tetragonal MoO4Zn (space group #88); B1WC; calculated direct band gap: 3.195 eV [experiment: MoO4Zn (wolframite, P2/c): band gap 3.22 eV]
orthorhombic Se5SnZn4 (space group #44), under biaxial strain of +0.5% in the (001) plane; DFT (LDA); calculated direct band gap: 1.134 eV
rhombohedral Ag2CdCl6Sr (space group #146); evGW0@r2SCAN; calculated direct band gap: 4.706 eV
BaSr2S3 (space group P-3m1); HLE17; calculated direct band gap: 3.639 eV
rhombohedral ClF2Li (space group #166); DD-RSH-CAM; calculated direct band gap: 6.352 eV
orthorhombic AuLaSe2 (space group #58), under biaxial strain of -4.5% in the (010) plane; hybrid DFT (HSE06); calculated direct band gap: 2.159 eV; strain energy: 14.32 meV/atom; half-trace of the in-plane stress tensor (compression negative): -1.818 GPa
rhombohedral GeLa2MgO6 (space group #148), at 20 GPa; PBE0; calculated direct band gap: 6.820 eV
rhombohedral MgO6Sc2Sn (space group #146), at 12 GPa; DFT-PBEsol; calculated direct band gap: 4.196 eV
rhombohedral BiF6Rh (space group #148); hybrid DFT (HSE06); calculated direct band gap: 4.104 eV
2H-MoTe2, at 2 GPa; HSE03; calculated direct band gap: 1.314 eV [experiment: MoTe2 (P63/mmc) at ambient pressure: smallest direct gap 1.03 eV (room-temperature photoluminescence)]
BeO (space group Pm-3n), at 10 GPa; PBE0; calculated direct band gap: 8.019 eV [experiment: BeO (wurtzite, P63mc) at ambient pressure: band gap 10.6 eV]
orthorhombic AlBNP (space group #26), (100) plane strained biaxially by +3%, remaining dimensions unchanged; evGW0@r2SCAN; calculated direct band gap: 2.056 eV
orthorhombic Al3AsInP2Sb (space group #38), at 3 GPa; HISS+SOC; calculated direct band gap: 0.937 eV
trigonal Br6CdInRb (space group #149), constrained to the RbCdInCl6 lattice; PBEsol0+SOC; calculated direct band gap: 4.478 eV
monoclinic C2O2Rb (space group #12), constrained to the CsC2O2 lattice; DD-RSH-CAM; calculated direct band gap: 6.361 eV
rhombohedral KMg4Sb3 (space group #166); evGW0@r2SCAN; calculated direct band gap: 1.884 eV
orthorhombic BaO3Ti (space group #38), shear strain of +3.38% between the [100] and [001] directions; B3PW91; calculated direct band gap: 4.598 eV [experiment: unstrained BaO3Ti (P4mm): smallest direct gap 3.05 eV (298 K, optical absorption)]
orthorhombic Al2GaN3 (space group #44), at 5 GPa; hybrid DFT (HSE06); calculated direct band gap: 4.625 eV [experiment: Al2GaN3 (alloy, P63mc): band gap 4.87 eV (film, optical transmittance and reflectance)]
orthorhombic AsCaMgSbSr (space group #36); sX-LDA; calculated direct band gap: 1.417 eV
RbSrBi (space group P4/nmm); hybrid DFT (HSE06); calculated direct band gap: 1.239 eV
NaCl-type MgTe, at 0.5 GPa; MN12-SX; calculated direct band gap: 3.461 eV [experiment: MgTe (F-43m) at ambient pressure: band gap 3.67 eV (2 K)]
monoclinic Al4As3P (space group #6); PBEsol+D3; calculated direct band gap: 1.659 eV
rhombohedral As3Ga7P3Sb (space group #160), +2.4% strain applied along the [0001] axis; hybrid DFT (HSE06); calculated direct band gap: 0.365 eV
monoclinic AlAsGaN (space group #9), constrained to the GaAlNP lattice; mBJ; calculated direct band gap: 2.208 eV
SnSi5 (space group I-4m2); hybrid DFT (HSE06); calculated direct band gap: 0.894 eV
monoclinic AlBrS (space group #12), constrained to the AlSCl lattice; HSE06+D3(BJ); calculated direct band gap: 4.312 eV
trigonal Bi4Se7Sn (space group #164); DFT-PBEsol; calculated direct band gap: 0.280 eV
LT-Mo2O8Zr, under biaxial strain of +1.6% in the (001) plane; DFT-PBEsol; calculated direct band gap: 3.347 eV
1:2 ordered perovskite Ba3MgO9Ta2; hybrid DFT (HSE06); calculated direct band gap: 5.110 eV
orthorhombic BaH4P4Sr3 (space group #44); hybrid DFT (HSE06); calculated direct band gap: 2.015 eV; orientationally averaged effective hole mass (harmonic average): 0.568 m₀
monoclinic Br6F3Lu2Y (space group #12), -1% strain applied along the [001] axis; r2SCAN-L; calculated direct band gap: 4.083 eV
rhombohedral Cl6In2LaNa (space group #146); EV93; calculated direct band gap: 3.274 eV